Computed values

When Sn2C3Si3 (space group Cm, #8) (+0.75% uniaxial strain along [001]) is calculated with DFT-r2SCAN, the lattice constant a is 11.40 Å, the lattice constant b is 3.463 Å, the lattice constant c is 6.286 Å, the density is 4.824 g/cm³, the mean distance to the nearest neighbour is 1.914 Å and the shortest distance from C to its first shell of neighbours is 1.540 Å. We ran DFT-r2SCAN on CdNiCr2O6 (space group P1, #1) and found that its largest spin moment on one atom is 2.270 μB. When In2Ga3AlP6 (space group P3m1) is calculated with SevenNet-0 (machine-learned potential), the volume is 23 Å³/atom. We ran DFT-PBEsol on GaInN2 (space group R-3m) (-2.4% biaxial strain in the (0001) plane) and found that its energy relative to the unstrained cell is 19.31 meV/atom and its mean in-plane stress, positive in tension is -12.04 GPa. We ran PET-MAD-S 1.6 (machine-learned potential) on Sc2AlN3 (space group C2/m) (remark: without LO-TO splitting) and found that its highest zone-center phonon frequency is 748 cm-1. We ran DFT-PBEsol on MgAl (space group Fd-3m, #227) and found that its volume is 19 Å³/atom. We ran PW91 on MnCo2Ge (space group Fm-3m) (on the lattice of MnCo2Si) and found that its net magnetic moment is 1.2 μB/atom. As measured, unstrained MnCo2Ge (Fm-3m) has a saturation moment per atom of 1.25 μB (polycrystal, 4.2 K, magnetisation at 70 kOe). We ran PET-OMAD-S (machine-learned potential) on Pb6S3SeTe2 (space group C2/m, #12) (+1% biaxial strain in the (100) plane, other dimensions held) and found that its energy relative to the unstrained cell is 1.947 meV/atom and its mean in-plane stress, positive in tension is 1.061 GPa.